First-principles data

When K2CuCl4 (P4/mmm) is calculated with r2SCAN+rVV10 (remark: not the ground state), the net magnetic moment μ is 0.14 Bohr magnetons per atom.
When ZrSiO4 (zirconium silicate) (F-43m) is calculated with DFT (r2SCAN), the m_e* is 0.66 m₀.
When AlGa3N4 (P3m1) is calculated with PET-OMAD-S (machine-learned potential), the softest optical mode frequency at q = 0 (negative if unstable) is 102.8 cm-1.
We ran DFT (PBE) on M'-type lutetium tantalate (+2% uniaxial strain along [010]) and found that its theoretical min. direct gap is 4.457 eV.
When Ge2 Ir1 Pt3 Si2 (Pm) is calculated with vdW-DF-cx, the cell volume per atom is 15.6 Å^3/atom.
When B2 Ba1 S4 (Cc) (+1.2% biaxial strain in the (100) plane) is calculated with DFT (PBEsol), the m_e* is 1.12 m₀.
When Cu3 Ru2 (R-3m) is calculated with LAK, the DOS within ~0.2 eV of E_F is 0.735 states/eV per atom.
In the lab, SrV2O6 (Pnma) shows a volume of 12.49 Å³/atom (diffraction). We ran DFT (PBE) on SrV2O6 (strontium metavanadate) (Fm-3m) and found that its cell volume per atom is 11.9 Å^3/atom.
We ran DFT (PBE) on Hf1 Nb1 O4 (I-4m2) and found that its D_calc is 6.733 g/cm^3, its mean nearest-neighbor separation is 2.054 angstrom, its lattice constant a is 3.995 angstrom, its unit-cell parameter c is 10.37 angstrom and its average distance from the Nb site to its 6 nearest neighbors is 2.063 angstrom.
We ran PBE+D4 on La1 Mg7 (P4/mmm) (+2% biaxial strain in the (001) plane) and found that its N(E_F) is 0.493 states/eV per atom and its mean in-plane stress σ_∥ (positive = tensile) is 0.954 GPa.
When Ba2 O3 Sr1 (P-3m1) (at 4 GPa) is calculated with DFT (PBE) (remark: without LO-TO splitting), the highest optical phonon frequency at Γ is 415 cm-1.
When Mo1 N1 Ru1 (I-4m2) (at 4 GPa) is calculated with DFT (r2SCAN), the cell volume per atom is 11.6 Å^3/atom.